Computed values

PBE predicts that the Fe(001) surface (Fm-3m, #225) (11.9 Å film) (remark: doubtful) has a vacuum work function of 4.93 eV. In the lab, Fe (Im-3m) shows a work function of 4.67 eV ((001) face).
AM05 gives the LaCu₂(10-11) surface (P6/mmm, #191) (13.2 Å film) a vacuum work function of 2.76 eV.